Computed values

At the rVV10 level, a freestanding sheet of NbWSSe3 [Pmn2_1] (3L) shows a cleavage energy of 0.51 J/m².
At the PBEsol level, ordered Hf1.5Ti0.5Pd [P4mm] shows a density of states within about 0.4 eV of the Fermi level of 0.686 states/eV per atom.
According to r2SCAN, Cr substituting for V in Nb2V2C3 [C2/m] (25% Cr) has a lattice constant a of 10.40 Å, a lattice constant b of 3.064 Å, a lattice constant c of 5.206 Å, a mean distance from the doped site to its 4 nearest neighbours of 1.980 Å and a change in volume per atom of -0.912 %.
According to r2SCAN, Co substituting for Pt (site 2 of 4) in Zr2Pt9Sn [P4/mmm] (1 in 18) has a density of states within about 0.4 eV of the Fermi level of 0.258 states/eV per atom, a spin polarisation near the Fermi level of -35.23 %, a net spin moment of the cell of 1.278 μB and a largest spin moment on one atom of 1.611 μB.
At the PBEsol level, a (100)-oriented surface of CoNi3Cu2 intermetallic [Pmn2_1] (slab thickness = 6.2 Å) shows a density of states within about 0.2 eV of the Fermi level of 1.211 states/eV per atom, a spin polarisation near the Fermi level of -70.25 % and a largest spin moment on one atom of 1.949 μB.
At the PBEsol level, a Fe_Ga center in InGaO3 II (1 in every 6 substituted) shows a net spin moment of the cell of 4.999 μB and a largest spin moment on one atom of 3.918 μB.
According to HSE06, an Ag_Fe center in fcc Fe (1 in every 27 substituted) has a substitution energy of 1.02 eV.
At the r2SCAN+D3(BJ) level, Sc6SiGe2Br6 [C2/m] shows an energy of formation of -1.63 eV per atom.
According to LDA, a (11-20)-oriented surface of ScAu2AgGa2 intermetallic [P-3m1] (slab thickness = 4.4 Å) has a work function of 4.69 eV.
According to r2SCAN+rVV10, a (111)-oriented surface of Rb2MnI6 (rubidium manganese iodide) [Fm-3m] (slab thickness = 12.8 Å) has a work function of 5.64 eV.
According to r2SCAN, Ti6N (titanium nitride) [P-31m] has a density of states within about 0.4 eV of the Fermi level of 0.819 states/eV per atom.
At the LDA level, Ba substituting for La in LaTaO4 [Cmc21] (1 in 4) shows a net spin moment of the cell of 0.999 μB and a largest spin moment on one atom of 0.326 μB.
According to GFN1-xTB (tight binding), Ga3AlP2As2 [Fmm2] has a volume of 22.7 Å³ per atom.
At the LDA level, Mn3Fe4 intermetallic [C2/m] (remark: doubtful: it includes the strain energy of another functional's geometry) shows an energy of formation of 0.08 eV per atom.
At the r2SCAN level, ordered In0.75Ga0.25Sb [Fmm2] (remark: doubtful: the gap is so narrow that the bands may be crossed or inverted) shows a theoretical band gap of 0.06 eV.
At the r2SCAN level, a Vac_H (q = 0) center in a sheet of VSe2H (48-atom host supercell) shows a net spin moment of the cell of 1 μB and a largest spin moment on one atom of 0.335 μB.
According to r2SCAN, a Lu_V center (site 3 of 3) in V5S8 (vanadium sulfide) [C2/m] (1 in every 10 substituted) has a lattice constant a of 11.36 Å, a lattice constant b of 6.912 Å, a lattice constant c of 8.075 Å, a mean distance from the doped site to its 6 nearest neighbours of 2.577 Å and a change in volume per atom of 5.861 %.
At the PBEsol level, a (311)-oriented surface of PtAg3 intermetallic [Pm-3m] (slab thickness = 6.0 Å) shows a work function of 4.64 eV.
At the r2SCAN level, Ga4AlN2AsP2 [Pm] shows a theoretical band gap of 0.00 eV.
According to PBEsol, a V_Sr (q = 0) center (6-fold site) in Sr4HfO6 (strontium hafnium oxide) [R-3c] (44-atom cell, μi = μi(pure element)) has a defect formation energy of 6.51 eV.
At the HSE06 level, an Ag_Ga center in Ga2Te5 (gallium telluride) [I4/m] (1 in every 8 substituted) shows a theoretical widest gap near the Fermi level of 1.403 eV and a theoretical gap between filled and empty levels of 0.000 eV. When Ga2Te5 (I4/m) is measured, the smallest direct gap is 1.36 eV (film, optical absorption corrected for scattering).
According to rev-vdW-DF2, Ta5NbW3Ru3 [Pm] (remark: doubtful: the average over energy may be far from the value at the Fermi level itself, and can even change the other way) has a density of states within about 0.4 eV of the Fermi level of 0.488 states/eV per atom.
According to r2SCAN+rVV10, an O_N center (site 3 of 3) in Ti4CrN5 (titanium chromium nitride) [R-3m] (20% O substitution) has a density of states within about 0.4 eV of the Fermi level of 0.371 states/eV per atom, a spin polarisation near the Fermi level of 1.22 %, a net spin moment of the cell of 2.964 μB and a largest spin moment on one atom of 2.731 μB.
At the vdW-DF-cx level, a V_Al (q = 0) center (next to 2 N) in Ga4Al4N5As3 [Cm] (32-atom host supercell) shows a density of states within about 0.4 eV of the Fermi level of 0.167 states/eV per atom.
According to rev-vdW-DF2, a freestanding sheet of HfSn2S2Se4 [C2/m] (2L) has an ionization potential of 6.01 eV.
At the HSE06 level, the (100) surface of NiAuSn2 [Pmmn] (5.8 Å film) shows a work function of 4.36 eV.
According to PET-MAD-S 1.6 (machine-learned potential), ScZr2P [Cmcm] has a bulk modulus of 87 GPa.
According to r2SCAN, YInIr2O7 (yttrium indium iridium oxide) [Imma] has a volume of 11.6 Å³ per atom.
According to PBEsol, a Cu_Sn center in SnGe5SeTe5 [Pm] (1 in every 4 substituted) has a substitution energy of 0.82 eV.
According to HSE06, Na4TiO4 [P-1] has a theoretical widest gap near the Fermi level of 4.952 eV and a theoretical gap between filled and empty levels of 4.952 eV.
At the r2SCAN level, a (001)-oriented surface of ZrCo4Ge6 (zirconium cobalt germanide) [I-42m] (slab thickness = 4.3 Å) shows a surface energy of 1.56 J/m².
According to r2SCAN+rVV10, a P_Zn center in ZnWO4 (zinc tungsten oxide) [P2/c] (1 in every 8 substituted) has a substitution energy of 2.97 eV.